DFT results

Calculations on monoclinic InCd2AgS4 [P2/m, monoclinic] with HSE06+D3 yield a computed lowest direct bandgap of 1.20 eV, a computed band gap in the presence of spin-orbit coupling of 1.19 eV, a ρ of 5.16 g/cm³ and a formation energy with respect to competing phases of 76 meV per atom. With HSE06, we obtain for rhombohedral Bi3LuO6 [R-3, rhombohedral] a computed VBM–CBM gap of 3.5 eV. Calculations on trigonal Si [P-31m, trigonal] with r2SCAN yield a net magnetization of 0.0 Bohr magnetons per atom. With HSE06, we obtain for monoclinic PdP2 [C2/c, monoclinic] a valence-band Nv*K* at the HSE06 level of 10.3, a mh* in the lightest direction (HSE06) of 0.42 mₑ, a largest principal hole effective mass (HSE06) of 9.92 mₑ, a minimum same-k energy spacing between the topmost valence band and the next near the valence band maximum in HSE06 of 0.59 eV, an assured hole complexity factor calculated with the HSE06 hybrid functional of 7.2 and an assured DOS mass md* for holes from HSE06 of 2.35 mₑ. With r2SCAN, we obtain for orthorhombic ordered CdTe0.75Se0.25 [Pmn2_1, orthorhombic] an enthalpy of formation of -0.6 eV/atom. With r2SCAN, we obtain for cubic TiMg6O8 [Fm-3m, cubic] a ρ of 3.57 g/cm³, a formation energy with respect to competing phases of 32 meV per atom and an atomisation energy per atom of 5.54 eV/atom. Calculations on monoclinic Mg3B2N4 [P2/c, monoclinic] with HSE06 yield a computed VBM–CBM gap of 3.8 eV. With r2SCAN+rVV10, we obtain for tetragonal Cu3AsS4(110) surface [I-42m, tetragonal] a γ_surf of 0.5 J m⁻². With r2SCAN+rVV10, we obtain for rhombohedral BiSb3Te6(0001) surface [R-3m, rhombohedral] an EA (semi-local DFT) of 4.42 eV and a semilocal ionisation potential IP = E_vac − EV of 4.84 eV. Calculations on tetragonal InMgCaLiTe4 [I-4, tetragonal] with r2SCAN+rVV10 yield an enthalpy of formation of -1.0 eV/atom. Calculations on monoclinic Ba6Ge2O [P2_1/c, monoclinic] with r2SCAN yield a magnetisation μ0M of 0.00 T. Calculations on monoclinic Bi3Sb2Te2 [C2/m, monoclinic] with r2SCAN+rVV10 yield a ρ of 7.68 g/cm³, a formation energy with respect to competing phases of 100 meV per atom, an atomisation energy per atom of 2.64 eV/atom and a DOS at EF of 0.25 per eV per atom. Calculations on monoclinic AcNaN2H2 [C2/m, monoclinic] with an estimate of Ce³⁺'s light (PBEsol ΔSCF and a learned potential's force constants) yield an estimated ΔE_Stokes(Ce³⁺) of 0.30 eV and an estimated FWHM of each of the two Ce³⁺ emission bands at 300 K of 237 meV. With r2SCAN, we obtain for tetragonal WScBaKO6(001) surface [P4_2/mmc, tetragonal] an ionization potential of 4.3 eV. Calculations on Cs2Cu2SnS4 [Fddd] with r2SCAN+rVV10 yield an enthalpy of formation of -0.8 eV/atom. With r2SCAN, we obtain for tetragonal ordered HfTaCuGeSi2Se0.5S0.5 [P4mm, tetragonal] an enthalpy of formation of -0.6 eV/atom. With r2SCAN, we obtain for the (0001) surface of Tl2Zn3Mo6O16 [R-3m] an ionization potential of 4.8 eV. Calculations on tetragonal InNi5KN2 [P4/mmm, tetragonal] with r2SCAN yield a modulus of elasticity in shear of 26 GPa and a tensile modulus of 71 GPa. Calculations on hexagonal Pt5Mg3B(10-10) surface [P-62m, hexagonal] with r2SCAN yield a work function of 4.4 eV. With r2SCAN+U+rVV10, we obtain for monoclinic W2NiO7 [P2/c, monoclinic] an enthalpy of formation of -2.0 eV/atom. Calculations on hexagonal Zr2Y6NaN9 [P-6m2, hexagonal] with r2SCAN yield a ρ of 5.64 g/cm³, a formation energy with respect to competing phases of 58 meV per atom and an atomisation energy per atom of 6.24 eV/atom. In the lab, SnTe (rock-salt, Fm-3m) shows a band gap of 0.3 eV (0 K, direct). Calculations on SnTe [I4/m] with HSE06 yield a computed lowest direct bandgap of 0.24 eV. Calculations on orthorhombic GaBiO3 [Cmc2_1, orthorhombic] with r2SCAN yield an enthalpy of formation of -1.6 eV/atom. Calculations on the (001) surface of NaCuSnTeSe [Pnma] with r2SCAN yield a γ_surf of 0.2 J m⁻². Calculations on the (100) surface of Mg6SnO8 [P4332] with r2SCAN yield an ionization potential of 5.6 eV. Calculations on orthorhombic SiAsS(001) surface [Pnna, orthorhombic] (against: water) with HSE06, as a correction to r2SCAN+rVV10 yield an IP (HSE06) of 6.20 eV and a HSE06 electron affinity of 3.38 eV. Calculations on trigonal Ga2Mn2S5 [P-3m1, trigonal] with r2SCAN+rVV10 yield a maximum atomic magnetic moment μ_max of 4.26 Bohr magnetons, a magnetisation μ0M of 0.00 T and an E(lowest non-FM order) − E(FM) of -61 meV per magnetic atom. Calculations on La2CoRu [Amm2] with r2SCAN yield a maximum atomic magnetic moment μ_max of 1.59 Bohr magnetons, a magnetisation μ0M of 0.00 T, an abs((N_↑ − N_↓)/(N_↑ + N_↓)) at EF of 0.00 % and an E(lowest non-FM order) − E(FM) of -6 meV per magnetic atom. Calculations on Sr3Mg4Be2N6 [C2/m] with r2SCAN yield an enthalpy of formation of -0.8 eV/atom. With r2SCAN, we obtain for triclinic HgBe4Po3Te2 [P1, triclinic] a mean atomic volume of 26 Å3/atom. Calculations on trigonal Ti2Mg6N [P-3m1, trigonal] with r2SCAN yield a bulk modulus B of 61 GPa. Calculations on triclinic Sn15PbBe8Mg8P32 [P1, triclinic] with r2SCANh yield a net magnetization of 0.0 Bohr magnetons per atom.